crystal & space group & system & experiment & theory & remark & result \\
\hline
ordered GeS$_{0.5}$Se$_{0.5}$ & R$\bar{3}$m, No. 166 & - & - & TASK & doubtful: the gap is so narrow that the bands may be inverted & average electron effective mass 0.11 m_e \\
rock-salt yttrium(III) phosphide & - & - & volume = 22.57 Å³/atom (diffraction) & GGA-PBEsol & - & mean atomic volume 22.0 A^3/atom \\
ordered MgZr$_{0.5}$Ti$_{0.5}$N$_2$ & P2/m, No. 10 & - & - & AM05 & doubtful: it includes the strain energy of another functional's geometry & E$_{form}$ -1.35 eV/atom \\
Rb$_2$SeCl$_4$IBr & I4mm, No. 107 & +1.2% biaxial strain in the (110) plane & - & PET-OMat-S (machine-learned potential) & - & energy relative to the unstrained structure 0.421 meV atom⁻¹; avg. in-plane stress (+ = tension) 0.168 GPa \\
MgCaO2 & R-3m & -0.8% biaxial strain in the (0001) plane & - & r2SCAN+D3(BJ) & - & energy relative to the unstrained structure 1.405 meV atom⁻¹; avg. in-plane stress (+ = tension) -2.518 GPa \\
AgNb$_3$O$_8$ & C2/c, No. 15 & - & - & GGA-PBEsol & - & theoretical band gap 1.56 eV \\
NaYRuH6 & F-43m & -2.4% biaxial strain in the (111) plane & - & vdW-DF3-opt2 & - & energy relative to the unstrained structure 5.532 meV atom⁻¹; avg. in-plane stress (+ = tension) -3.973 GPa \\
TiV$_3$Ru$_4$ & Im$\bar{3}$m, No. 229 & - & - & r²SCAN & - & E$_{form}$ -0.44 eV/atom \\
ordered Ga$_{0.5}$Al$_{1.5}$AsBi & P3m1, No. 156 & - & - & GGA-PBEsol & - & elastic stiffness coefficient c$_{33}$ 113.3 GPa; elastic stiffness coefficient c$_{44}$ 21.93 GPa; Poisson's ratio (Hill) 0.288; polycrystalline longitudinal elastic wave velocity v$_l$ 3.997 km s⁻¹; transverse acoustic velocity v$_T$ in polycrystalline form 2.182 km s⁻¹; θ$_D$^el 241.1 K \\
cadmium gallium telluride & R$\bar{3}$m, No. 166 & on the lattice of MgGa2Te4 & - & TM & - & density of electronic states g(E) within roughly 0.2 eV on either side of the Fermi level 0.136 states/eV per atom \\
YCo2Si2 & I4/mmm & on the lattice of CaCo2Si2 & - & PET-OMat-S (machine-learned potential) & without LO-TO splitting & highest Γ-point phonon frequency 386 cm^-1 \\
Sc3TiBi2P2 & P3m1 & - & - & SevenNet-l3i5 (machine-learned potential) & - & mean atomic volume 21.8 A^3/atom \\
VIr2Rh & P4/mmm & +2% biaxial strain in the (110) plane, other dimensions held & - & r²SCAN & doubtful & softest optical mode frequency at q = 0 (negative if unstable) 59.60 cm^-1 \\
sulfurous anhydride & Aea2, No. 41 & - & - & PBEsol+D3(BJ) & - & E$_{form}$ -1.13 eV/atom \\
SrPbO3 & I4/mcm & - & SrPbO3 (Pnma): formation enthalpy = -1.968 eV/atom (powder, 298.15 K, isoperibol solution calorimetry in 6M HCl) & GGA-PBEsol & - & E$_{form}$ -1.76 eV/atom \\
Ba$_2$TiTaO$_6$ & Fm$\bar{3}$m, No. 225 & - & - & DFT-LDA & - & E$_{form}$ -3.51 eV/atom \\
In6N2P2SbAs & P1 & - & - & GGA-PBEsol & without LO-TO splitting & highest Γ-point phonon frequency 504 cm^-1 \\
RbNaCdTe2 & I-4m2 & - & - & GGA-PBEsol & - & mean atomic volume 33.6 A^3/atom \\
SnSe$_3$ & P4/mmm, No. 123 & - & - & HSE & without LO-TO splitting & highest Γ-point phonon frequency 175 cm^-1 \\
ordered Cs$_{0.5}$Rb$_{0.5}$HS & Pm, No. 6 & +1.5% biaxial strain in the (100) plane, other dimensions held & - & GGA-PBEsol & - & theoretical minimum vertical band gap 2.966 eV \\
MgHfN$_2$ & Pnma, No. 62 & - & - & DFT-LDA & - & theoretical band gap 1.51 eV \\
B2 iron monosilicide & - & - & - & r²SCAN & - & mean atomic volume 10.2 A^3/atom \\
ordered Ga$_{0.5}$Al$_{1.5}$NAs & Cm, No. 8 & - & - & HSE & - & mean atomic volume 15.7 A^3/atom \\
Ag$_3$SbS$_2$Se$_2$ & C2, No. 5 & - & - & r2SCAN+D4 & doubtful: it includes the strain energy of another functional's geometry & E$_{form}$ -0.17 eV/atom \\
Ta$_3$Pd & Pm$\bar{3}$n, No. 223 & - & - & optB88-vdW & - & E$_{form}$ -0.15 eV/atom \\
CsAuF6 & R-3m & -0.5% biaxial strain in the (0001) plane & - & r²SCAN & - & softest optical mode frequency at q = 0 (negative if unstable) -43.66 cm^-1 \\
SrCa3Ag6In2 & R3m & - & - & PET-MAD-S 1.6 (machine-learned potential) & - & elastic stiffness coefficient c$_{44}$ 15.22 GPa; Poisson's ratio (Hill) 0.322; polycrystalline longitudinal elastic wave velocity v$_l$ 3.412 km s⁻¹; transverse acoustic velocity v$_T$ in polycrystalline form 1.749 km s⁻¹; θ$_D$^el 203.3 K \\
Pd$_2$CuSn$_4$ & R$\bar{3}$m, No. 166 & -1.6% biaxial strain in the (10-10) plane & - & GGA-PBEsol & - & softest optical mode frequency at q = 0 (negative if unstable) 52.45 cm^-1 \\
wurtzite ZnS & P63mc & - & ZnS (phase not stated): thermal conductivity = 27 W/(m K) (polycrystal, CVD, multispectral grade); ZnS (wurtzite, P63mc): thermal conductivity = 27 W/(m K) (in the basal plane); ZnS (zincblende, F-43m): thermal conductivity = 26.5 W/(m K) (273 K) & r²SCAN & - & average κ$_L$ at 300 K 36.08 W/m-K; phonon thermal conductivity κ$_{ph}$ in the plane normal to c at 300 K 35.17 W/m-K; c-axis lattice thermal conductivity at 300 K 37.91 W/m-K; Tr(κ$_L$)/3 at 300 K with zero isotopic mass variance 40.11 W/m-K \\
Nb$_4$Ir & I4/m, No. 87 & - & - & HISS & - & density of electronic states g(E) within roughly 0.2 eV on either side of the Fermi level 0.433 states/eV per atom; modulus of rigidity (Hill average) 79.51 GPa; E$_{VRH}$ 214.1 GPa; elastic stiffness coefficient c$_{11}$ 350.3 GPa; elastic stiffness coefficient c$_{12}$ 172.0 GPa; elastic stiffness coefficient c$_{13}$ 179.2 GPa \\
YCoAl$_5$ & P4/mmm, No. 123 & +3% uniaxial strain along [100] & - & GGA-PBEsol & - & softest optical mode frequency at q = 0 (negative if unstable) 146.6 cm^-1 \\
CaHN & Pnma, No. 62 & - & - & r²SCAN & - & average electron effective mass 0.67 m_e \\